Calculated properties

1. MnP-type ruthenium monophosphide: r2SCAN meta-GGA B_0 206 GPa
2. triclinic PdS2 (palladium disulfide) in P-1, triclinic, spin polarisation off: HSE06+D3 theoretical smallest direct gap 1.67 eV, calculated density 5.21 g cm⁻³ [lab value: PdS2 (orthorhombic, Pbca): density = 4.71 g/cm³]
3. hexagonal Tb2O3 (terbium sesquioxide) in P6322, hexagonal: HSE06 hybrid DFT (remark: 4f levels left out) theoretical smallest direct gap 4.20 eV [lab value: Tb2O3 (Ia-3): band gap = 3.8 eV]
4. SiO2 in C2/c: GGA-PBE formation energy from the elements -2.8 eV/atom [lab value: SiO2 (phase not stated): formation enthalpy = -910.9 kJ/mol (298 K)]
5. 4H hexagonal perovskite barium metagermanate: r2SCAN meta-GGA formation energy from the elements -2.4 eV/atom
6. hexagonal Rb2Se2 in P-62m, hexagonal: HSEsol formation energy from the elements -1.0 eV/atom
7. rhombohedral CaPbN2 in R-3m, rhombohedral: r2SCAN meta-GGA volume per atom 14 Å3/atom
8. LiYNiSi in F-43m: r2SCAN meta-GGA formation energy from the elements -0.5 eV/atom
9. orthorhombic CuS2 (copper disulphide) in Pnnm, orthorhombic, metal: Li, role: cathode: r2SCAN+rVV10 mean discharge potential against lithium with a lower cut-off of 1.5 V 2.11 V, specific capacity for lithium down to 1.5 V 840 mAh/g, volumetric change when discharged against lithium to a 1.5 V cut-off 112 %
10. trigonal LaFeBr in P-3m1, trigonal: r2SCAN+rVV10 volume per atom 27 Å3/atom
11. tetragonal YFe4B4 in P42/n, tetragonal: GGA-PBE calculated density 6.41 g cm⁻³, energy above the convex hull of competing phases -51 meV/atom, cohesive energy 5.92 eV/atom, density of states at the Fermi energy 0.74 per eV per atom
12. Ni4B3 in C2/c: GGA-PBE net magnetic moment μ 0.0 μB per atom
13. orthorhombic CsV2F6 in Imma, orthorhombic: r2SCAN+U calculated density 4.00 g cm⁻³, density of states at the Fermi energy 0.181 per eV per atom
14. orthorhombic Cs2PtBi2 in Cmcm, orthorhombic: GGA-PBE calculated density 6.71 g cm⁻³, cohesive energy 2.78 eV/atom
15. orthorhombic CrTi2O5 in Cmcm, orthorhombic: r2SCAN+U net magnetic moment μ 0.5 μB per atom
16. Ag3AsO4 in P-43n, temperature: 300, bands: hse06, doping: 20: Boltzmann transport at a constant relaxation time (r2SCAN's bands fitted to HSE06's, with spin-orbit coupling) thermopower at room temperature for electron doping of 10²⁰ cm⁻³ within the constant scattering time approximation -47 uV/K, electron m*_cond at n = 10²⁰ cm⁻³ and 300 K 0.36 mₑ, N_v*K* for electrons (n = 10²⁰ cm⁻³, T = 300 K) 0.9, doping-optimized n-type power factor at room temperature for a 10 fs scattering time 2.3 μW/(cm K²), peak thermoelectric power factor (PF) for electrons along the most favorable axis at room temperature with a constant relaxation time of 10 fs 2.3 μW/(cm K²), peak σS² along the most favorable axis relative to σS² along the least favorable axis at equal n-type doping (300 K) 1.0
17. orthorhombic LiMg2OsH5 in Cmc21, orthorhombic: r2SCAN meta-GGA formation energy from the elements -0.3 eV/atom
18. trigonal Re5OsC2 in P-3m1, trigonal: r2SCAN meta-GGA net magnetic moment μ 0.0 μB per atom
19. monoclinic BaFe2O4·H2O in Cm, monoclinic: r2SCAN+rVV10 formation energy from the elements -1.8 eV/atom
20. double perovskite Ba2YBiO6 in Fm-3m: r2SCAN+rVV10 volume per atom 16 Å3/atom [lab value: volume = 15.73 Å³/atom (diffraction)]
21. tetragonal Tl3Zn2F7 in I4/mmm, tetragonal: HSE06 hybrid DFT theoretical VBM–CBM gap 4.8 eV
22. orthorhombic FeBrCl in Pmn21, orthorhombic: r2SCAN+U+rVV10 maximum altermagnetic spin splitting 0.33 eV, average altermagnetic spin splitting 0.049 eV, energy of the lowest non-altermagnetic order relative to the lowest altermagnetic order 10.5 meV per magnetic atom
23. orthorhombic HfB2O5 in Pnnm, orthorhombic: r2SCAN meta-GGA theoretical VBM–CBM gap 3.8 eV
24. trigonal Pd6Cu2B in P-3m1, trigonal: r2SCAN meta-GGA net magnetic moment μ 0.0 μB per atom